Q: What does DFT (r2SCAN) give for the Ge_{In} defect (next to 2 P and 2 Te) in In3AgP2Te2 (space group P-4m2, No. 115) (substituted fraction x = 1/12)?
A: The a-axis length is 4.325 Å, the c is 12.61 Å, the doped-site bond distance d_avg, averaged over the 4 nearest neighbours is 2.591 Å and the relative change in volume per atom is -0.546 %.

Task: estimate the DFT (r2SCAN) result for Al8Ni3 (space group C2/m, No. 12).
Answer: a-axis length 8.442 Å, b 3.714 Å and c 9.841 Å

Task: estimate the rVV10 result for molybdenum tribromide (space group Pmmn, No. 59).
Answer: a-axis length 6.125 Å, b 11.38 Å and c 6.575 Å
As measured, MoBr3 (Pmmn) has a = 6.077, b = 11.442, c = 6.605 Å (298 K, diffraction, on the paper's own axes).

Task: estimate the DFT (r2SCAN) result for Rh12Ce4Si (space group Im-3m, No. 229).
Answer: a-axis length 8.244 Å